formula	symmetry	functional	remark	result	expt.
LiGdPb	P63mc	r2SCAN meta-GGA	-	largest local moment 7.23 Bohr magnetons; magnetisation μ0M 0.00 T; magnitude of the spin polarization at the Fermi level 0.0 %; energetic preference for ferromagnetism over the lowest-lying alternative ordering -17 meV per magnetic atom	-
ThCrAsO	P4/nmm	r2SCAN meta-GGA	-	largest local moment 3.37 Bohr magnetons; magnetisation μ0M 0.00 T; magnitude of the spin polarization at the Fermi level 0.0 %; energetic preference for ferromagnetism over the lowest-lying alternative ordering -515 meV per magnetic atom	-
MnAsO4	C2/c	r2SCAN+U	-	largest local moment 3.32 Bohr magnetons; magnetisation μ0M 0.66 T; energetic preference for ferromagnetism over the lowest-lying alternative ordering 3 meV per magnetic atom	-
VPS3	Cmc2_1	r2SCAN meta-GGA	-	largest local moment 2.25 Bohr magnetons; magnetisation μ0M 0.00 T; energetic preference for ferromagnetism over the lowest-lying alternative ordering -265 meV per magnetic atom	-
RbNiCrF6	P4_2/mmc	r2SCAN meta-GGA	-	largest local moment 2.45 Bohr magnetons; magnetisation μ0M 0.47 T; energetic preference for ferromagnetism over the lowest-lying alternative ordering 6 meV per magnetic atom	-
Li7NiN2	R-3m	r2SCAN meta-GGA	-	largest local moment 0.84 Bohr magnetons; magnetisation μ0M 0.09 T; magnitude of the spin polarization at the Fermi level 42 %; energetic preference for ferromagnetism over the lowest-lying alternative ordering 1 meV per magnetic atom	-
Co7Ni	Im-3m	r2SCAN meta-GGA	-	largest local moment 2.08 Bohr magnetons; magnetisation μ0M 1.89 T; magnitude of the spin polarization at the Fermi level 67 %; energetic preference for ferromagnetism over the lowest-lying alternative ordering 163 meV per magnetic atom	-
Gd2Au2In	P4/mbm	r2SCAN meta-GGA	-	largest local moment 7.11 Bohr magnetons; magnetisation μ0M 1.44 T; magnitude of the spin polarization at the Fermi level 19 %	-
LiFeO2	P4_12_12	r2SCAN+U	-	largest local moment 3.71 Bohr magnetons; magnetisation μ0M 0.00 T; energetic preference for ferromagnetism over the lowest-lying alternative ordering -261.8 meV per magnetic atom	LiFeO2 (tetragonal, I41/amd): ordered moment 4.5 μB (for Fe, 77 K)
K2Ni2(SeO3)3	R3m	r2SCAN meta-GGA	-	largest local moment 1.66 Bohr magnetons; magnetisation μ0M 0.00 T; energetic preference for ferromagnetism over the lowest-lying alternative ordering -10 meV per magnetic atom	-
GdTaO4	P2/c	r2SCAN meta-GGA	-	largest local moment 6.87 Bohr magnetons; magnetisation μ0M 0.00 T; energetic preference for ferromagnetism over the lowest-lying alternative ordering -1 meV per magnetic atom	GdTaO4 (C2/c): saturation moment per atom 1.147 μB (powder, saturating magnetisation at 2 K and 9 T)
Ag2CoTe2	Ibam	r2SCAN meta-GGA	-	largest local moment 1.91 Bohr magnetons; magnetisation μ0M 0.00 T; magnitude of the spin polarization at the Fermi level 0.0 %; energetic preference for ferromagnetism over the lowest-lying alternative ordering -36 meV per magnetic atom	-
CaMn6P4	P-6m2	DFT (PBE)	-	largest local moment 1.83 Bohr magnetons; magnetisation μ0M 0.00 T; magnitude of the spin polarization at the Fermi level 0.0 %; energetic preference for ferromagnetism over the lowest-lying alternative ordering -17 meV per magnetic atom	-
MnCo4Al3	Im-3m	r2SCAN meta-GGA	-	largest local moment 3.08 Bohr magnetons; magnetisation μ0M 0.55 T; magnitude of the spin polarization at the Fermi level 30 %; energetic preference for ferromagnetism over the lowest-lying alternative ordering 22 meV per magnetic atom	-
Sc3W15In2	P4/mmm	DFT (PBE)	-	largest local moment 0.29 Bohr magnetons; magnetisation μ0M 0.01 T; magnitude of the spin polarization at the Fermi level 3 %; energetic preference for ferromagnetism over the lowest-lying alternative ordering 0.0 meV per magnetic atom	-
LiMnSbO4	P4/nmm	r2SCAN+U	-	largest local moment 4.10 Bohr magnetons; magnetisation μ0M 0.00 T; energetic preference for ferromagnetism over the lowest-lying alternative ordering -129 meV per magnetic atom	-
B2 ScCo	-	DFT (PBE)	-	largest local moment 0.46 Bohr magnetons; magnetisation μ0M 0.00 T; magnitude of the spin polarization at the Fermi level 0.0 %; energetic preference for ferromagnetism over the lowest-lying alternative ordering -5 meV per magnetic atom	-
SrNbS2	R-3m	r2SCAN meta-GGA	-	largest local moment 1.85 Bohr magnetons; magnetisation μ0M 0.39 T	-
LaNi2Pt3	P6/mmm	r2SCAN meta-GGA	the magnetic order is undecided	largest local moment 0.39 Bohr magnetons; magnetisation μ0M 0.00 T; magnitude of the spin polarization at the Fermi level 0.0 %; energetic preference for ferromagnetism over the lowest-lying alternative ordering -2 meV per magnetic atom	-
LaCrSe2Cl	Cmcm	r2SCAN meta-GGA	-	largest local moment 3.58 Bohr magnetons; magnetisation μ0M 0.00 T; energetic preference for ferromagnetism over the lowest-lying alternative ordering -16 meV per magnetic atom	-
NaFe2OCl5	P1	r2SCAN+U	-	largest local moment 3.65 Bohr magnetons; magnetisation μ0M 0.00 T; energetic preference for ferromagnetism over the lowest-lying alternative ordering -154 meV per magnetic atom	-
K3Sr2IrO6	C2/m	r2SCAN meta-GGA	-	largest local moment 0.87 Bohr magnetons; magnetisation μ0M 0.00 T	-
RbReF5	C2/m	r2SCAN meta-GGA	-	largest local moment 1.41 Bohr magnetons; magnetisation μ0M 0.00 T; energetic preference for ferromagnetism over the lowest-lying alternative ordering -66 meV per magnetic atom	-
BaMnSb2	I4/mmm	r2SCAN+rVV10	-	largest local moment 4.16 Bohr magnetons; magnetisation μ0M 0.00 T; magnitude of the spin polarization at the Fermi level 0.0 %; energetic preference for ferromagnetism over the lowest-lying alternative ordering -319 meV per magnetic atom	ordered moment 3.95 μB (for Mn, at 4 K, by neutron diffraction, on a single crystal)
CaVO3	P-1	r2SCAN+U	-	largest local moment 0.75 Bohr magnetons; magnetisation μ0M 0.00 T; energetic preference for ferromagnetism over the lowest-lying alternative ordering -12 meV per magnetic atom	-
K2TcF6	P-3m1	r2SCAN meta-GGA	-	largest local moment 1.72 Bohr magnetons; magnetisation μ0M 0.00 T; energetic preference for ferromagnetism over the lowest-lying alternative ordering -1 meV per magnetic atom	-
LaBeAl	P-6m2	DFT (PBE)	-	largest local moment 0.07 Bohr magnetons; magnetisation μ0M 0.06 T; magnitude of the spin polarization at the Fermi level 31 %; energetic preference for ferromagnetism over the lowest-lying alternative ordering 6 meV per magnetic atom	-
Na2RuVO6	P1	r2SCAN meta-GGA	-	largest local moment 1.20 Bohr magnetons; magnetisation μ0M 0.00 T; energetic preference for ferromagnetism over the lowest-lying alternative ordering -96 meV per magnetic atom	-
epsilon-Fe3N	-	DFT (PBE)	-	largest local moment 1.94 Bohr magnetons; magnetisation μ0M 1.77 T; magnitude of the spin polarization at the Fermi level 48 %; energetic preference for ferromagnetism over the lowest-lying alternative ordering 43 meV per magnetic atom	ordered moment 2.2 μB (powder, for Fe, 4.2 K, time-of-flight neutron diffraction), saturation magnetisation 1.407 T (ε, 298 K)
NbCoBe4	Cmmm	r2SCAN meta-GGA	-	largest local moment 1.23 Bohr magnetons; magnetisation μ0M 0.00 T; magnitude of the spin polarization at the Fermi level 0.0 %; energetic preference for ferromagnetism over the lowest-lying alternative ordering -2 meV per magnetic atom	-
Ag3CuF6	Fm-3m	r2SCAN meta-GGA	-	largest local moment 1.00 Bohr magnetons; magnetisation μ0M 0.00 T; energetic preference for ferromagnetism over the lowest-lying alternative ordering -63.9 meV per magnetic atom	-
ScFe2Si2	Pbcm	DFT (PBE)	-	largest local moment 1.62 Bohr magnetons; magnetisation μ0M 0.00 T; energetic preference for ferromagnetism over the lowest-lying alternative ordering -48 meV per magnetic atom	-